hexagonal CrSi₂ (#181) by SCAN -> calculated band gap 0.63 eV; vs experiment: band gap = 0.3 eV (approximate)
cubic SnTe by DFT (PBE) -> ν_VRH 0.228, polycrystalline longitudinal sound velocity 3.548 km/s, polycrystalline shear wave velocity 2.107 km/s, Debye temperature from elastic constants 217.2 K; vs experiment: Poisson's ratio = 0.3 (ultrasonic pulse echo), longitudinal speed of sound = 3.23 km/s (298 K), transverse speed of sound = 1838 m/s, Debye temperature = 150 K (rock salt, 300 K)
L12 AuPd₃ by DFT (PBEsol) -> elastic constant C44 82.90 GPa, ν_VRH 0.373, polycrystalline longitudinal sound velocity 4.373 km/s, polycrystalline shear wave velocity 1.968 km/s, Debye temperature from elastic constants 267.3 K
W by DFT (LDA) -> mean atomic volume 15.5 A^3/atom; vs experiment: volume = 15.85 Å³/atom (diffraction)
cubic SrF₂ by DFT (PBEsol) -> hole effective mass m_h* harmonically averaged over directions 2.115 mₑ, G_VRH 34.49 GPa, Hill-averaged Young's modulus 89.58 GPa, elastic constant C11 126.1 GPa, elastic constant C12 48.23 GPa; vs experiment: shear modulus = 35 GPa, Young's modulus = 88 GPa (298 K), C11 = 124 GPa (single crystal), C12 = 44.6 GPa (single crystal, 298 K, adiabatic)
trigonal TiW₃Al₂C₂ (#156) by BLYP -> average DOS within approximately ±0.2 eV of the Fermi level 0.412 states/eV per atom
hexagonal LaCl₃, -3% (0001) biaxial strain by DFT (PBEsol) (remark: without LO-TO splitting) -> top zone-centre optical mode 262 1/cm; vs experiment: unstrained LaCl3 (P63/m): highest zone-centre phonon = 217 cm⁻¹ (Raman scattering)
hexagonal LaAlO₃ (#187) by DFT (PBEsol) -> enthalpy of formation -2.79 eV per atom; vs experiment: LaAlO3 (perovskite, R-3c): formation enthalpy = -1801.6 kJ/mol (298 K)
tetragonal YNiBC (#129) by DFT (LDA) -> average DOS within approximately ±0.2 eV of the Fermi level 0.193 states/eV per atom
trigonal Hf₂ZrC₂N (#164) by PW91 -> calculated band gap 0.00 eV
zinc-blende SnC (F-43m) by DFT (r2SCAN) -> effective mass of electrons 0.08 mₑ
tetragonal MgZn₂SSe₂ (#119) by mBJ -> calculated direct band gap 3.414 eV
tetragonal LaNi₂B₂C (#139) by PET-OMAD-S (machine-learned potential) -> bulk modulus K 162 GPa
Mo, ε = +3% along [111], all other strain components zero by DFT (PBEsol) -> average DOS within approximately ±0.2 eV of the Fermi level 0.625 states/eV per atom, mean Fermi speed 7.908 10⁵ m/s, intraband plasma frequency ω_p (isotropic average) 8.511 eV, intraband plasma frequency ω_p (E ∥ ab) 8.492 eV, free-carrier plasma energy in the c direction 8.548 eV, ρ × λ (directional average) 6.120 10⁻¹⁶ Ω m²; vs experiment: Mo (Im-3m): product of resistivity and mean free path = 7.7 10⁻¹⁶ Ω m² (film, 295 K, by Fuchs' model, Fuchs-Sondheimer fit of resistivity against thickness); unstrained Mo (Im-3m): plasma energy = 5.78 eV (from infrared Drude fit, optical), plasma energy = 7.46 eV (by Drude fit to optical constants)
trigonal CaZn₂Sb₂ (#164), at p = 1.5 GPa by PBE+SOC -> calculated band gap 0.00 eV; vs experiment: CaZn2Sb2 (P-3m1) at ambient pressure: band gap = 0.26 eV (polycrystal, thermal gap from the Seebeck maximum)
tetragonal TlBiSe₂ (#140) by r²SCANh -> calculated band gap 0.85 eV